Calculated properties

As measured, MnTe (P63mc) has a band gap of 2.5 eV (film, 100 nm, Tauc plot from transmittance and reflectance). With LAK, we obtain for wurtzite MnTe (+1% biaxial strain parallel to (10-10)) (remark: not the ground state) a computed band gap of 0.63 eV.